Formula & Symmetry & System & Method & Remark & Result & experiment \\
\hline
Hf2Ag7Au & Amm2 & - & HSE & - & enthalpy of formation 0.0 eV per atom & - \\
LiCeSn$_{2}$ & Cmcm & - & PET-OMat-S (machine-learned potential) & - & atomic volume 25 Å³/atom & volume = 22.71 Å³/atom (diffraction) \\
TaNiGa & P$\bar{6}$2m & - & HSE & doubtful: it includes the strain energy of another functional's geometry & enthalpy of formation -0.4 eV per atom & - \\
CaAu & Cmcm & neutral Ca vacancy, 24-atom cell & r2SCAN+D3(BJ)-ATM+SOC & - & N(E) within ~0.4 eV of E$_{F}$ 0.489 states/eV per atom & - \\
PtPd$_{4}$Cu$_{4}$(001) & I4/mmm & 3.7 Å thin film & HSEsol & - & N(E) within ~0.2 eV of E$_{F}$ 0.564 states/eV per atom & - \\
VCo$_{3}$ & Pm$\bar{3}$m & As-for-Co substitution, 1-in-24 replacement & r2SCAN+rVV10 & - & N(E) within ~0.4 eV of E$_{F}$ 0.753 states/eV per atom & - \\
NiCuAl$_{2}$ & Cm & neutral Ni-on-Al antisite defect (next to 9 Al and 3 Ni), relative to the pure elements, supercell of 36 atoms & r²SCAN & - & defect formation energy -0.3 eV & - \\
Y2GaAu & Amm2 & - & r²SCAN & - & atomic volume 24 Å³/atom & - \\
chalcopyrite zinc tin arsenide & I$\bar{4}$2d & - & MACE-MPA-0 (machine-learned potential) & - & atomic volume 26 Å³/atom & volume = 25.04 Å³/atom (diffraction) \\
geikielite (MgTiO3) & R-3 & Sr substituting for Mg, 1 in 14 & PBEsol+DMFT & - & maximum PM-phase persistent d-shell moment 0.042 μ_B; max. instantaneous d moment 1.171 μ_B & - \\
Mg2In5Bi & Pbam & (100) surface, 6.8 Å film & GGA-PBEsol & - & average nearest-neighbor distance ⟨d$_{NN}$⟩ 3.047 Å; separation of the film's two opposite outermost atomic planes 5.794 Å; min. internuclear distance 3.004 Å & - \\
ZrAuGa(11$\bar{2}$0) & P6$_{3}$mc & 8.7 Å thin film & HSE03 & - & N(E) within ~0.2 eV of E$_{F}$ 0.645 states/eV per atom & - \\